We ran HSE03 on a sheet of FeCl2 (on the lattice of FeBr2) (remark: doubtful: the run may have ended in a false, metastable or unconverged electronic or spin state) and found that its largest local spin magnetic moment μ_spin is 3.681 Bohr magnetons.
We ran PBE on WNiCuAl (space group P4mm) and found that its DOS within ~0.2 eV of E_F is 0.533 states/eV per atom, its mean Fermi speed is 4.350 10⁵ m/s, its Drude plasma energy ħω_p averaged over directions is 5.153 eV, its free-carrier plasma energy in the ab plane is 5.548 eV, its ω_p ∥ c is 4.254 eV and its direction-averaged ρλ is 10.47 10⁻¹⁶ Ω m².
Experiment gives unstrained SnS2 (P-3m1) a smallest direct gap of 2.88 eV (optical measurement). When 2H-SnS2 (space group P-3m1) (-2% uniaxial strain along [11-20]) is calculated with PBEsol+D3(BJ), the calculated E_g (direct) is 1.669 eV.
We ran PET-MAD-S 1.6 (machine-learned potential) on Ta5NbC3 (space group Cm) (-3% biaxial strain in the (100) plane, other dimensions held) and found that its E_strain is 47.98 meV/atom and its average in-plane normal stress (+ tensile, − compressive) is -19.53 GPa.
Experimentally, SiC (P3m1) has a volume of 10.34 Å³/atom (diffraction). When 15R-SiC (space group R3m) is calculated with PET-OMat-S (machine-learned potential), the cell volume per atom is 10.5 Å³ per atom.
When HfWO5 (space group Pmn21) is calculated with PET-OMat-S (machine-learned potential), the lowest optical phonon frequency at Γ (imaginary shown as negative) is -60.33 1/cm.
When Pb2Sn4Se3Te3 (space group P2/m) (-3.6% biaxial strain in the (001) plane, other dimensions held) is calculated with LAK, the E_strain is 26.22 meV/atom and the average in-plane normal stress (+ tensile, − compressive) is -3.819 GPa.
When HgZnSe2 (space group P3m1) is calculated with r2SCAN (remark: without LO-TO splitting), the ω_max(Γ) is 208 1/cm.
We ran rev-vdW-DF2 on TaWSe4 (space group P-6m2) and found that its ΔH_f is -0.67 eV atom⁻¹.
We ran PBEsol on ZnSiN2 (space group R3m) (-0.8% biaxial strain in the (0001) plane) and found that its cell volume per atom is 10.3 Å³ per atom.
When a sheet of SnGeS4 (-2% uniaxial strain in its plane, at right angles to a shortest lattice vector) is calculated with PBE, the E_strain is 3.722 meV/atom and the in-plane uniaxial stress (+ tensile, − compressive) is -1.542 N/m.
When CdZnSSe (space group Pmm2) (+2.25% biaxial strain in the (100) plane, other dimensions held) is calculated with Stillinger-Weber (force field), the E_strain is 11.75 meV/atom and the average in-plane normal stress (+ tensile, − compressive) is 3.395 GPa.
When CdZnO2 (space group R3m) (+1% biaxial strain in the (0001) plane) is calculated with PET-OMat-S (machine-learned potential), the lowest optical phonon frequency at Γ (imaginary shown as negative) is 67.90 1/cm.
When TaNbSi4 (space group P2) (+1.12% shear strain between [001] and [100]) is calculated with MACE-MPA-0 (machine-learned potential), the E_strain is 0.796 meV/atom and the shearing stress (τ) is 1.562 GPa.
When Ta2Co (space group I4/mcm) (+1% biaxial strain in the (001) plane) is calculated with PBE, the DOS within ~0.2 eV of E_F is 0.887 states/eV per atom, the E_strain is 3.870 meV/atom and the average in-plane normal stress (+ tensile, − compressive) is 3.925 GPa.
We ran PBE on Ta2MoOs (space group Fm-3m) (+3% biaxial strain in the (001) plane, other dimensions held) and found that its DOS within ~0.2 eV of E_F is 0.276 states/eV per atom, its mean Fermi speed is 4.760 10⁵ m/s, its E_strain is 54.77 meV/atom and its average in-plane normal stress (+ tensile, − compressive) is 16.79 GPa.
We ran GFN1-xTB (tight binding) on W4Se7Te (space group P3m1) (-3.6% biaxial strain in the (0001) plane) and found that its E_strain is 33.58 meV/atom and its average in-plane normal stress (+ tensile, − compressive) is -8.576 GPa.
When Sr2Fe2O5 (Ima2) is measured, the volume is 13.57 Å³/atom (diffraction). We ran PBEsol on brownmillerite Sr2Fe2O5 (space group Ima2) (spins ferromagnetic) and found that its cell volume per atom is 12.9 Å³ per atom.
We ran vdW-DF-cx on Li2FeNiO4 (space group I-4m2) and found that its magnetic moment per atom is 0.42 μB per atom.
When α-Si3N4 (space group P31c) (-1.6% uniaxial strain along [11-20]) is calculated with PBE, the E_strain is 2.953 meV/atom and the stress along the uniaxial loading direction (positive for tension) is -5.397 GPa.
We ran SevenNet-l3i5 (machine-learned potential) on zinc-blende SiGe (space group F-43m) and found that its cell volume per atom is 21.9 Å³ per atom.
When HfMoN2 (space group P-6m2) is calculated with PET-OMat-S (machine-learned potential), the lowest optical phonon frequency at Γ (imaginary shown as negative) is 122.9 1/cm.
When BiFeO3 (perovskite) is measured, the saturation moment per atom is 0.01 μB (in a saturating field, 5 K, weak ferromagnetism of canted antiferromagnet, epitaxial film, SQUID magnetometry). We ran AM05 on BiFeO3 (space group R3c) (spins alternating (0001) planes) and found that its magnetic moment per atom is 0.00 μB per atom.
We ran rSCAN on a sheet of In2TeSe (remark: doubtful) and found that its conduction band minimum below the vacuum level is 4.30 eV.
We ran LDA on CsRbZrCl6 (space group F-43m) and found that its cell volume per atom is 27.1 Å³ per atom.
When Ir2GeSi (space group Pmn21) (-2% uniaxial strain along [100]) is calculated with PBEsol, the cell volume per atom is 14.6 Å³ per atom.
We ran PBE on PdCoNi2 (space group F-43m) and found that its magnetic moment per atom is 0.87 μB per atom.
We ran rigid-ion Morse (force field) on rutile SnO2 (space group P42/mnm) (+1.5% biaxial strain in the (110) plane) and found that its E_strain is 8.282 meV/atom and its average in-plane normal stress (+ tensile, − compressive) is 7.155 GPa.
We ran PBEsol on Ag2CO3 (space group C2/m) (remark: doubtful: the gap is so narrow that the bands may be inverted) and found that its harmonic average of the effective mass of holes over crystal directions is 1.347 mₑ.
When MgSnO3 (space group Cm) is calculated with PBE, the cell volume per atom is 12.2 Å³ per atom.
Experimentally, unstrained Rb2PdC2 (P-3m1) has a smallest direct gap of 2.77 eV (powder, diffuse reflectance). We ran PBE on Rb2PdC2 (space group P-3m1) (+0.75% biaxial strain in the (0001) plane) and found that its calculated E_g (direct) is 1.524 eV.
We ran PBEsol on K4SnTe4 (space group P-43m) (remark: without LO-TO splitting) and found that its ω_max(Γ) is 183 1/cm.